Calculated properties

At the r2SCAN level, the (02-21) facet of Ba9Pd6O2 (space group R-3, #148) shows a vacuum work function of 2.08 eV. According to r2SCAN, Zn3(BO3)2 (space group Pnnm, #58) has an atomic volume of 9.5 Å³ per atom. When Zn3(BO3)2 (Cc) is measured, the volume is 11.16 Å³/atom (diffraction).